With PBEsol, we obtain for ordered Sr0.75Ca0.25 (space group #221) a volume of 49 Å³ per atom. With PET-OMAD-S (machine-learned potential), we obtain for ordered In0.75Al0.25P (space group #115) a volume of 24 Å³ per atom. Calculations on ZB indium phosphide (under 4 GPa pressure) with PBEsol yield a volume of 24 Å³ per atom. Measurements on InP (F-43m) at ambient pressure find a volume of 25.03 Å³/atom (diffraction). With PBEsol, we obtain for pyrite-type MgSe2 (space group #205) a volume of 22 Å³ per atom. With PBE+D3(BJ)+SOC, we obtain for NiAs-type SnCu (+1.2% isotropic strain within the (0001) plane) a volume of 19 Å³ per atom. In the lab, unstrained SnCu (P63/mmc) shows a volume of 19.33 Å³/atom (diffraction). With AM05, we obtain for alpha-titanium (+1.6% isotropic strain within the (0001) plane) a volume of 17 Å³ per atom. When unstrained Ti (P63/mmc) is measured, the volume is 17.66 Å³/atom (diffraction). Calculations on NaMgAs (space group P4/nmm) (-2% biaxial strain in the (001) plane) with LDA yield a volume of 21 Å³ per atom. In experiments on unstrained NaMgAs (P4/nmm), the volume is 23.26 Å³/atom (diffraction). With revTPSS, we obtain for cubic tantalum carbide (under 2 GPa pressure) a volume of 11 Å³ per atom. Experimentally, TaC (Fm-3m) at ambient pressure has a volume of 11.04 Å³/atom (diffraction). Calculations on CrB-type niobium monoboride with r2SCAN yield a volume of 11 Å³ per atom. Experiment gives it a volume of 11.39 Å³/atom (diffraction). Calculations on KYO2 (space group #166) with LDA yield a volume of 15 Å³ per atom. Calculations on alpha-Sn (space group Fd-3m) with PET-OMAD-S (machine-learned potential) yield a volume of 35 Å³ per atom. In experiments on Sn (Fd-3m), the volume is 34.19 Å³/atom (diffraction). With TPSS, we obtain for TaNbC2 (space group P4/mmm) a volume of 11 Å³ per atom. Calculations on rorisite (CaFCl) (space group #129) (under 4 GPa pressure) with PBEsol yield a volume of 16 Å³ per atom. In the lab, CaFCl (P4/nmm) at ambient pressure shows a volume of 17.23 Å³/atom (diffraction). With PET-OMAD-S (machine-learned potential), we obtain for hcp strontium a volume of 52 Å³ per atom. Experimentally, Sr (Fm-3m) has a volume of 56.32 Å³/atom (diffraction). With r2SCAN, we obtain for fluorite-type AuIn2 a volume of 24 Å³ per atom. As measured, AuIn2 (Fm-3m) has a volume of 22.91 Å³/atom (diffraction). With PBEsol, we obtain for LuNi2 Laves phase (space group #227) a volume of 14 Å³ per atom. When it is measured, the volume is 14.69 Å³/atom (diffraction). With PBE, we obtain for B1 scandium antimonide a volume of 26 Å³ per atom. Experimentally, it has a volume of 25.05 Å³/atom (diffraction). Calculations on Sc2GaN3 (space group #164) with PBE yield a volume of 11 Å³ per atom. Calculations on D022 vanadium trialuminide with LDA yield a volume of 14 Å³ per atom. Calculations on NaCl-type calcium telluride (+1% isotropic strain within the (001) plane) with PBE+D3(BJ) yield a volume of 32 Å³ per atom. As measured, unstrained CaTe (Fm-3m) has a volume of 31.93 Å³/atom (diffraction). With PET-OMat-S (machine-learned potential), we obtain for wurtzite zinc telluride a volume of 30 Å³ per atom. Experiment gives it a volume of 27.59 Å³/atom (diffraction). Calculations on zinc-blende indium antimonide (space group #216) with PET-OMAD-S (machine-learned potential) yield a volume of 35 Å³ per atom. In experiments on it, the volume is 34.12 Å³/atom (diffraction). Calculations on diamond-cubic Ge (space group Fd-3m) (at 4 GPa) with RPBE yield a volume of 23 Å³ per atom. Measurements on Ge (Fd-3m) at ambient pressure find a volume of 22.63 Å³/atom (298 K, diffraction). With PET-OMAD-S (machine-learned potential), we obtain for In2GaP2As (space group I-4m2) a volume of 24 Å³ per atom. With SCAN, we obtain for 2H-silicon carbide (space group #186) (under 10 GPa pressure) a volume of 10 Å³ per atom. In experiments on SiC (P63mc) at ambient pressure, the volume is 10.34 Å³/atom (diffraction). With TPSS, we obtain for lime (calcium oxide) a volume of 14 Å³ per atom. As measured, it has a volume of 13.97 Å³/atom (293 K, diffraction). Calculations on ordered Sc0.75Al0.25N (space group #139) with PBE yield a volume of 11 Å³ per atom. With PBE, we obtain for L11 PtCu (space group #166) (+1% isotropic strain within the (0001) plane) a volume of 14 Å³ per atom. With PBEsol, we obtain for InBAs2 (space group #115) a volume of 20 Å³ per atom. Calculations on TiAl2 (space group #225) with PBEsol yield a volume of 19 Å³ per atom. Experiment gives TiAl2 (Cmmm) a volume of 16.09 Å³/atom (diffraction). Calculations on A15 Nb3Au with PBE+rVV10L yield a volume of 18 Å³ per atom. When it is measured, the volume is 17.73 Å³/atom (diffraction). Calculations on B2 LuAu (space group Pm-3m) (+3% biaxial strain in the (001) plane) with CHGNet 0.3.0 (machine-learned potential) yield a volume of 22 Å³ per atom. Experimentally, unstrained LuAu (Pm-3m) has a volume of 21.35 Å³/atom (diffraction).